First-principles data

Crystal	Space group	lab value	Functional	Remark	Result
Hg$_2$SbTe$_4$Tl	#5	-	r2SCAN+rVV10	-	net spin moment 0.00 μB per atom
NaSe$_2$Tl	#140	-	r2SCAN+rVV10	-	E$_{form}$ -0.67 eV per atom
Pb4O(SO4)3	I-4	-	PBE	-	E$_{form}$ -1.34 eV per atom
Sb	Cccm	Sb (A7, R-3m): density 6.62 g/cm³; Sb (R-3m): cohesive energy 2.7 eV per atom (sublimation energy)	r2SCAN+rVV10	-	mass per unit volume 6.37 g/cm^3; cohesive energy (E$_{coh}$) 2.75 eV per atom; DOS at the Fermi level 0.111 per eV per atom
LiZnN	F-43m	band gap 1.98 eV (photoacoustic spectroscopy)	G0W0 with the Wannier-Mott model (from r2SCAN)	with the Wannier-Mott model standing in for that equation	theoretical G0W0+BSE optical gap 1.95 eV
Br$_2$ClHf	#38	-	HSEsol	-	volume 32.0 Å³ per atom
LuAuGe	P63mc	-	r2SCAN	-	E$_{form}$ -0.77 eV per atom
MnRuO4	I41/a	-	r2SCAN+U	-	E$_{form}$ -1.57 eV per atom
ThMn2Be2	I4/mmm	-	r2SCAN	-	net spin moment 0.00 μB per atom
K$_3$O$_3$RbZn	#1	-	HSE06	-	theoretical min. direct gap 3.13 eV
corundum-type O$_3$Tl$_2$	-	O3Tl2 (Ia-3): volume 14.61 Å³/atom (diffraction)	r2SCAN	-	volume 14.4 Å³ per atom
Cd$_2$F$_8$Hf	#121	-	r2SCAN+rVV10	-	E$_{form}$ -3.24 eV per atom
CrMoO$_7$V	#2	-	PBE	-	net spin moment 0.00 μB per atom
LiSmSe2	R-3m	-	PBEsol	-	volume 23.2 Å³ per atom
O$_3$ScTi	#148	-	r2SCAN	-	mass per unit volume 4.22 g/cm^3; ΔE vs. competing phases 57 meV per atom; cohesive energy (E$_{coh}$) 6.90 eV per atom
tsumgallite (GaHO$_2$)	-	GaHO2 (Pnma): band gap 5.27 eV (film)	HSE06	-	theoretical E$_{gap}$ 5.46 eV